Simulation summary

Calculations on Ag2AuGa4 (space group C2/m) with DFT (r2SCAN) yield a lowest zone-centre optic mode frequency (negative when imaginary) of 40.13 cm^-1.

With DFT (r2SCAN), we obtain for intermetallic CoNiAl3 (space group Imm2, no. 44) an electronic density of states near the Fermi level (within about 0.2 eV) of 0.581 states/eV per atom.

Calculations on Cs4Ge2Cl4IBr3 (space group Amm2, no. 38) with DD-RSH-CAM (remark: doubtful: the k-mesh, or the interpolation on it, may be too coarse) yield a strong-absorption onset (α = 10 μm⁻¹) of 3.193 eV, an optical reflectance for 589 nm light of 11.48 %, an optical constant n at 589 nm of 2.025 and an optical constant k at λ = 589 nm of 0.000.

With DFT-PBEsol, we obtain for Sr2WTiO6 (space group C2/m) (-2.4% uniaxial strain along [100]) a calculated bandgap of 0.00 eV.

Calculations on calcium scandium niobium oxide (Ca2ScNbO6) (space group Fm-3m, no. 225) with SevenNet-0 (machine-learned potential) yield a lowest zone-centre optic mode frequency (negative when imaginary) of -234.4 cm^-1.

With DFT-PBEsol, we obtain for Ta2O5 (space group C2/m) (-0.75% biaxial strain in the (010) plane) a m_h* (harmonic average over directions) of 1.249 m_e, a ΔE vs. the undeformed cell of 1.062 meV/atom and an average in-plane normal stress (+ tensile, − compressive) of -1.076 GPa.

Calculations on tetragonal bismuth oxyiodide with HSE06+D3(BJ) yield a conduction-band effective mass of 0.29 m_e.

With OFR2, we obtain for gold silicide (Au2Si) (space group Fm-3m, no. 225) an E_form of 0.03 eV atom⁻¹.

Calculations on BaSbO3 (space group C2/m) with DFT (r2SCAN) yield an atomic volume of 15.2 Å³ per atom.

With DFT (r2SCAN), we obtain for iron cobalt germanide (Fe2CoGe) (space group F-43m, no. 216) (+2% [001] uniaxial strain) a calculated bandgap of 0.00 eV.

Calculations on gold ruthenium nickel silicide (AuRuNiSi3) (space group Pm, no. 6) with MACE-MPA-0 (machine-learned potential) yield a Voigt–Reuss–Hill shear modulus of 41.54 GPa, a Hill Young's modulus E_H of 113.6 GPa, a Poisson's ratio from the Hill-averaged bulk and shear moduli of 0.368, a longitudinal sound velocity v_l (polycrystalline) of 4.736 km/s, a polycrystalline shear wave velocity of 2.167 km/s and a Debye temperature derived from elastic moduli of 303.1 K.

With HLE17, we obtain for CdMg3Te4 (space group Pmm2) a conduction-band effective mass of 0.22 m_e.

Calculations on fcc argon (space group Fm-3m, no. 225) (biaxially strained by +0.8% in the (111) plane) with rVV10 yield a conduction-band effective mass of 0.54 m_e. As measured, unstrained Ar (solid, Fm-3m) has an electron mass of 0.5 m_e (from Wannier series of Xe impurity, impurity exciton spectra).

With DFT (r2SCAN), we obtain for intermetallic FeRuGa (space group Amm2, no. 38) a magnetization M of 1.09 μB per atom.

With PET-OMat-S (machine-learned potential), we obtain for BaNi2Ga (space group P63/mmc) (remark: without LO-TO splitting) a highest phonon wavenumber at q = 0 (without LO–TO splitting) of 241 cm^-1.

With SevenNet-0 (machine-learned potential), we obtain for LaCdPO (space group R-3m, no. 166) a lowest zone-centre optic mode frequency (negative when imaginary) of 63.09 cm^-1.

Calculations on hafnium niobium oxide (Hf3NbO8) (space group Cmmm, no. 65) (+2% [001] uniaxial strain) with rev-vdW-DF2 (remark: doubtful: a missing or small moment may come from starting with too little spin, or none) yield an electronic density of states near the Fermi level (within about 0.4 eV) of 0.404 states/eV per atom.

Calculations on Cu3AsS4 (space group I-42m) with DFT-PBEsol yield an optical reflectance for 589 nm light of 32.19 %, an optical constant n at 589 nm of 3.249, an optical constant k at λ = 589 nm of 1.053, an optical constant n at 193 nm of 2.587 and an optical constant k at λ = 193 nm of 1.693. Experiment gives Cu3AsS4 (enargite, Pmn21) a refractive index of 2.93 (middle principal value).

Calculations on SrSbAsO6 (space group P-31c, no. 163) with hybrid DFT (HSE06) yield an optical transition energy (median) of 11.97 eV.

With DFT (r2SCAN), we obtain for La2O3 (lanthanum oxide) (space group Pnma, no. 62) (biaxially strained by -1% in the (100) plane) a calculated minimum direct energy gap of 3.133 eV. In experiments on La2O3 (C-form, Ia-3), the optical gap is 5.6 eV (film, onset of strong absorption, UV absorption edge).

With DFT-PBEsol, we obtain for Zr4SiN5 (space group R-3m, no. 166) an electronic density of states near the Fermi level (within about 0.2 eV) of 0.345 states/eV per atom.

Calculations on Sb2Te3 (antimony telluride) (space group P21/m, no. 11) with MACE-MPA-0+D3(BJ) (machine-learned potential) (remark: doubtful: it relaxed to a cell whose proportions differ from the given one's by over 8%) yield a Voigt–Reuss–Hill shear modulus of 10.99 GPa, a Hill Young's modulus E_H of 28.46 GPa, a largest normal-mode wavenumber at the simulation cell's Brillouin-zone center of 151.5 cm^-1 and a Poisson's ratio from the Hill-averaged bulk and shear moduli of 0.294. Experimentally, Sb2Te3 (R-3m) has a shear modulus of 18 GPa (polycrystal, 300 K, resonant ultrasound) and a Young's modulus of 45 GPa (polycrystal, 300 K, resonant ultrasound).

Calculations on CsRb2TcO4 (space group I-42m) with MACE-MPA-0 (machine-learned potential) yield a bulk modulus B of 23 GPa.

Calculations on intermetallic TiTaCu5Pt (space group Pmm2, no. 25) with DFT (r2SCAN) yield an a-axis length of 2.675 Å, a b of 4.397 Å, a lattice parameter c of 9.246 Å, a mass density of 11.33 g/cm^3, an average distance from each atom to its closest neighbor of 2.629 Å and a min. Ta–1NN distance of 2.664 Å.